PBE run on Co2B (space group I4/mcm) finished: density of states within about 0.2 eV of the Fermi energy = 1.009 states/eV per atom, spin polarization around the Fermi energy = -48.89 %, largest local magnetic moment (spin contribution) = 1.099 μ_B [experimental value: ordered moment 0.8 μB (tetragonal CuAl2-type, for Co)]
SCAN run on cubic SrPt2 (space group Fd-3m, #227), Ta(Sr), 1 of 8 replaced (remark: doubtful: it includes the strain energy of another functional's geometry) finished: substitution energy = 3.36 eV
LDA run on tetragonal YTi2Ga4 (space group I4/mmm, #139), Ti(Ga)^×, 28-atom supercell finished: density of states within about 0.4 eV of the Fermi energy = 0.830 states/eV per atom
PBE0 run on rhombohedral ordered Cd0.4Hg0.2Zn0.4S (space group R3m, #160) finished: calculated largest E_g near the Fermi energy = 2.372 eV, calculated energy gap between occupied and unoccupied states = 2.372 eV
PBE run on Li3Zn2SbO6 (space group C2/m), neutral Li-on-Zn antisite, 36-atom cell, from the pure elements finished: formation enthalpy = 0.16 eV
PBEsol run on delta-MoN (space group P63mc, #186), In(Mo) (site 1 of 2), 1 of 16 replaced finished: a-axis lattice constant = 5.728 Å, unit cell dimension c = 5.651 Å, average distance from the impurity site to the 6 nearest atoms = 2.293 Å, ΔV/V (per-atom volumes) = 1.766 %
r2SCAN run on orthorhombic HfZrGa (space group Ima2, #46) finished: formation energy per atom = -0.50 eV/atom
PBEsol run on Fe3Co2Ni3 (space group Pm) finished: magnetization M = 1.54 μB per atom
rev-vdW-DF2 run on orthorhombic PtSi (space group Pnma), (001) surface, 8.9 Å film finished: electron work function = 4.90 eV [experimental value: PtSi (Pnma): work function 5.4 eV (300 K)]
PBEsol run on FeSi-type AuBe (001) surface, film thickness 11.6 Å finished: specific surface energy = 1.33 J/m2
PBEsol run on trigonal SnCSi (space group P3m1, #156) finished: a-axis lattice constant = 3.640 Å, unit cell dimension c = 8.998 Å
PBEsol run on monoclinic MgGeO3 (space group Cm, #8) finished: volume = 10.9 Å^3/atom [experimental value: MgGeO3 (C2/c): volume 10.88 Å³/atom (293 K, diffraction)]
r2SCAN run on tetragonal Zr2Ga (100) surface (space group I4/mcm, #140), film thickness 6.6 Å finished: calculated bandgap = 0.00 eV [experimental value: bulk Zr2Ga (C16, I4/mcm): band gap 0 eV (a metal, no gap)]
rVV10 run on orthorhombic NbMo3S8 (space group Pmm2, #25), Nb(Mo)^× (site 2 of 3), 24-atom supercell (remark: doubtful) finished: density of states within about 0.4 eV of the Fermi energy = 0.360 states/eV per atom
HSE06@PBE run on WZ AlAs (11-20) surface, film thickness 10.0 Å finished: calculated bandgap = 2.21 eV [experimental value: bulk AlAs (F-43m): band gap 2.16 eV]
HSE06@PBE run on wurtzite AlSb (space group P63mc), (11-20) surface, 6.6 Å film finished: EA = 4.25 eV [experimental value: AlSb (zincblende, F-43m): electron affinity 3.65 eV]